First-principles data

Compound & Symmetry & System & Method & Calculated band gap [eV] & lab value \\
\hline
niobium diarsenide (NbAs$_{2}$) & #12 & - & hybrid DFT (HSE06) & 0.00 & band gap 0 eV (a metal, no gap) \\
BeZnSeTe & #156 & -1.5% isotropic strain within the (0001) plane & GW (G0W0@PBE) & 2.52 & - \\
cubic cadmium fluoride & - & +2.25% isotropic strain within the (001) plane & GW (G0W0@PBE) & 5.25 & unstrained CdF2 (Fm-3m): band gap 8.0 eV (approximate value) \\
cubic BaF2 & Fm-3m & - & DFT-LDA & 6.76 & band gap 10.5 eV \\
LuTi$_{3}$N$_{4}$ & #221 & - & PW91 & 0.00 & - \\
silicon carbide (SiC) & #156 & uniaxial strain ∥ [1$\bar{1}$00]: +2% & GLLB-SC & 1.16 & unstrained SiC (2H, P63mc): band gap 3.33 eV \\
gray tin (tin) & - & uniaxial strain ∥ [111]: -1% & DFT (r2SCAN) & 0.00 & unstrained Sn (α, Fd-3m): band gap 0.0 eV (0 K) \\
magnesium sulfide (MgS) & #186 & - & DFT (PBEsol) & 3.33 & - \\